Computed values

Calculations on orthorhombic dinickel silicide with LAK yield an elastic constant C33 of 329 GPa, an elastic constant C44 of 61.9 GPa and an elastic constant C66 of 91.0 GPa.

With optB88-vdW, we obtain for rhodium an elastic constant C33 of 408 GPa, an elastic constant C44 of 178 GPa and an elastic constant C66 of 178 GPa. As measured, Rh (Fm-3m) has a C44 of 184.1 GPa (single crystal, 300 K).

Calculations on C₃Fe₇ (Pnma) with AM05 yield an elastic constant C33 of 456 GPa, an elastic constant C44 of 133 GPa and an elastic constant C66 of 69.5 GPa.

Calculations on zircon-type terbium vanadate with revTPSS yield an elastic constant C33 of 312 GPa, an elastic constant C44 of 44.8 GPa and an elastic constant C66 of 15.1 GPa. Experimentally, TbVO4 (I41/amd) has a C66 of 13.1 GPa.

Calculations on rock-salt CaO (Fm-3m) with PBE0 yield an elastic constant C33 of 222 GPa, an elastic constant C44 of 81.0 GPa and an elastic constant C66 of 81.0 GPa. In experiments on it, the C44 is 80.32 GPa (rock salt, 298 K, sound velocities).

With rVV10, we obtain for europium (Im3̄m) an elastic constant C33 of 23.5 GPa, an elastic constant C44 of 20.7 GPa and an elastic constant C66 of 20.7 GPa.

Calculations on Al₃H₆KO₁₄S₂ (R3̄m) with PBE0 yield an elastic constant C33 of 58.8 GPa, an elastic constant C44 of 36.8 GPa and an elastic constant C66 of 67.7 GPa.

Calculations on Ni3Sn4 (C2/m) with HSEsol yield an elastic constant C33 of 200 GPa, an elastic constant C44 of 83.2 GPa and an elastic constant C66 of 58.7 GPa.

Calculations on GdFeO3 (Pnma) with rVV10 yield an elastic constant C33 of 256 GPa, an elastic constant C44 of 76.6 GPa and an elastic constant C66 of 99.0 GPa.

Calculations on B3 aluminum phosphide with vdW-DF3-opt2 yield an elastic constant C33 of 127 GPa, an elastic constant C44 of 61.5 GPa and an elastic constant C66 of 61.5 GPa.

With revPBE+D3, we obtain for sodium chlorate (P2₁3) an elastic constant C33 of 52.4 GPa, an elastic constant C44 of 11.6 GPa and an elastic constant C66 of 11.6 GPa. As measured, NaClO3 (P213) has a C44 of 11.7 GPa (at 298 K, by ultrasonic pulse superposition, on a single crystal).

With HSE06+D3, we obtain for BFeO₄Pb (Pnma) an elastic constant C33 of 122 GPa, an elastic constant C44 of 74.5 GPa and an elastic constant C66 of 50.3 GPa.

With revPBE+D3, we obtain for cubic BaSnO3 (Pm-3m) an elastic constant C33 of 262 GPa, an elastic constant C44 of 91.9 GPa and an elastic constant C66 of 91.9 GPa.

Calculations on cubic scandium fluoride with r2SCAN+rVV10 yield an elastic constant C33 of 263 GPa, an elastic constant C44 of 18.6 GPa and an elastic constant C66 of 18.6 GPa.

With RPBE, we obtain for Be₃Mn₄O₁₂SSi₃ (P4̄3n) an elastic constant C33 of 152 GPa, an elastic constant C44 of 51.8 GPa and an elastic constant C66 of 51.8 GPa.

With optB88-vdW, we obtain for NaVSi2O6 (C2/c) an elastic constant C33 of 262 GPa, an elastic constant C44 of 60.4 GPa and an elastic constant C66 of 93.3 GPa.

With HSEsol, we obtain for rock-salt silver chloride an elastic constant C33 of 73.6 GPa, an elastic constant C44 of 6.8 GPa and an elastic constant C66 of 6.8 GPa. Experiment gives it a C44 of 6.25 GPa (NaCl structure, single crystal, 298 K).

With HSEsol, we obtain for perovskite NaO₃Os an elastic constant C33 of 289 GPa, an elastic constant C44 of 79.0 GPa and an elastic constant C66 of 83.5 GPa.

With BLYP, we obtain for B₃HLiNaO₈Si (P2₁/c) an elastic constant C33 of 119 GPa, an elastic constant C44 of 28.9 GPa and an elastic constant C66 of 26.0 GPa.

Calculations on half-Heusler HfCoSb (F-43m) with BEEF-vdW yield an elastic constant C33 of 266 GPa, an elastic constant C44 of 71.7 GPa and an elastic constant C66 of 71.7 GPa.

Calculations on chalcopyrite cadmium silicon phosphide with vdW-DF-cx yield an elastic constant C33 of 105 GPa, an elastic constant C44 of 52.8 GPa and an elastic constant C66 of 50.2 GPa.

Calculations on beta-iron monoboride with revTPSS yield an elastic constant C33 of 559 GPa, an elastic constant C44 of 220 GPa and an elastic constant C66 of 230 GPa.

Calculations on chalcopyrite zinc germanium phosphide (I4̄2d) with HSE06+D3 yield an elastic constant C33 of 142 GPa, an elastic constant C44 of 72.3 GPa and an elastic constant C66 of 70.8 GPa.

With LDA, we obtain for Cu3SbSe4 (I-42m) an elastic constant C33 of 94.7 GPa, an elastic constant C44 of 32.5 GPa and an elastic constant C66 of 29.3 GPa.

With revPBE+D3, we obtain for hcp magnesium an elastic constant C33 of 80.9 GPa, an elastic constant C44 of 23.7 GPa and an elastic constant C66 of 21.0 GPa. In the lab, it shows a C33 of 61.5 GPa (hexagonal, single crystal, 298 K, adiabatic), a C44 of 16.8 GPa (hcp, single crystal, 298 K) and a C66 of 16.8 GPa ((C11-C12)/2 from experimental constants quoted from the AIP Handbook).

With optB88-vdW, we obtain for C54 TiSi2 (Fddd) an elastic constant C33 of 376 GPa, an elastic constant C44 of 70.8 GPa and an elastic constant C66 of 106 GPa.

With LDA, we obtain for CuCrO2 (R-3m) an elastic constant C33 of 594 GPa, an elastic constant C44 of 40.1 GPa and an elastic constant C66 of 39.4 GPa. Experimentally, it has a C33 of 470 GPa (experimental value quoted from Aktas et al.).

With r2SCAN+D4, we obtain for AlB2-type chromium diboride an elastic constant C33 of 416 GPa, an elastic constant C44 of 156 GPa and an elastic constant C66 of 271 GPa. In the lab, CrB2 (P6/mmm) shows a C33 of 343.3 GPa (single crystal, 300 K, rectangular parallelepiped resonance), a C44 of 143.1 GPa (single crystal, 300 K, rectangular parallelepiped resonance) and a C66 of 233.2 GPa (single crystal, 300 K, rectangular parallelepiped resonance).

Calculations on iron pyrite (FeS₂) with BEEF-vdW yield an elastic constant C33 of 367 GPa, an elastic constant C44 of 106 GPa and an elastic constant C66 of 106 GPa. When it is measured, the C44 is 109.4 GPa (pyrite, single crystal, 298 K).

Calculations on BiLaPd (F4̄3m) with PBE yield an elastic constant C33 of 122 GPa, an elastic constant C44 of 28.0 GPa and an elastic constant C66 of 28.0 GPa.

Calculations on Mn2Al3Si3O11(OH)3 (P21/m) with r2SCAN yield an elastic constant C33 of 282 GPa, an elastic constant C44 of 65.4 GPa and an elastic constant C66 of 92.9 GPa.

With r2SCANh, we obtain for perovskite potassium zinc fluoride (Pm3̄m) an elastic constant C33 of 148 GPa, an elastic constant C44 of 37.8 GPa and an elastic constant C66 of 37.8 GPa. As measured, KZnF3 (Pm-3m) has a C44 of 38.1 GPa.